Simulation summary

r2SCAN run on SbNbO4 (Cmmm), P = 8 GPa (remark: without LO-TO splitting) finished: highest phonon wavenumber at q = 0 (without LO–TO splitting) = 679 cm^-1
PET-OMat-S (machine-learned potential) run on BiInAu10 (C2) (remark: without LO-TO splitting) finished: highest phonon wavenumber at q = 0 (without LO–TO splitting) = 134 cm^-1
PET-MAD-S 1.6 (machine-learned potential) run on NbP (I4_1md), under biaxial strain of -2% in the (001) plane (remark: without LO-TO splitting) finished: highest phonon wavenumber at q = 0 (without LO–TO splitting) = 380 cm^-1 [measured: unstrained NbP (non-centrosymmetric body-centred tetragonal (NbAs type), I41md): highest zone-centre phonon = 389.2 cm⁻¹ (single crystal, 300 K, polarized micro-Raman)]
PBEsol run on RbBr (Fm-3m), same cell size and shape as RbCl (remark: without LO-TO splitting) finished: highest phonon wavenumber at q = 0 (without LO–TO splitting) = 117 cm^-1 [measured: RbBr (Fm-3m): highest zone-centre phonon = 88 cm⁻¹ (film, far-infrared transmission)]
PBEsol run on ordered Mg0.5Cd0.5Te (P3m1), under biaxial strain of -0.75% in the (0001) plane (remark: without LO-TO splitting) finished: highest phonon wavenumber at q = 0 (without LO–TO splitting) = 249 cm^-1
PBE run on rock-salt LaP (Fm-3m) (remark: without LO-TO splitting) finished: highest phonon wavenumber at q = 0 (without LO–TO splitting) = 157 cm^-1
PET-MAD-S 1.6 (machine-learned potential) run on ordered In0.75Ga0.25Se (I-42m), same cell size and shape as In3GaTe4 (remark: without LO-TO splitting) finished: highest phonon wavenumber at q = 0 (without LO–TO splitting) = 233 cm^-1
PBE run on ordered InGa0.5Al0.5O3 (R3) (remark: without LO-TO splitting) finished: highest phonon wavenumber at q = 0 (without LO–TO splitting) = 626 cm^-1
PBE+D3(BJ) run on WS2 (P6_3/mmc), under biaxial strain of -3% in the (0001) plane (remark: without LO-TO splitting) finished: highest phonon wavenumber at q = 0 (without LO–TO splitting) = 450 cm^-1 [measured: unstrained WS2 (P63/mmc): highest zone-centre phonon = 438.3 cm⁻¹ (powder, 300 K, infrared reflectance)]
PET-OMat-S (machine-learned potential) run on YScMn2O6 (P-3m1) (remark: without LO-TO splitting) finished: highest phonon wavenumber at q = 0 (without LO–TO splitting) = 727 cm^-1
PBEsol run on zinc-blende HgSe (F-43m) (remark: without LO-TO splitting) finished: highest phonon wavenumber at q = 0 (without LO–TO splitting) = 127 cm^-1 [measured: highest zone-centre phonon = 133 cm⁻¹ (90 K, Raman scattering)]
PBEsol run on ordered Zr0.5Ti0.5O2 (I-4m2), +1% strain along the [110] axis, no transverse cell relaxation (remark: without LO-TO splitting) finished: highest phonon wavenumber at q = 0 (without LO–TO splitting) = 646 cm^-1 [measured: unstrained Zr0.5Ti0.5O2 (zirconium titanate, Zr/Ti disordered, Pbcn): highest zone-centre phonon = 790 cm⁻¹ (powder, Raman spectroscopy)]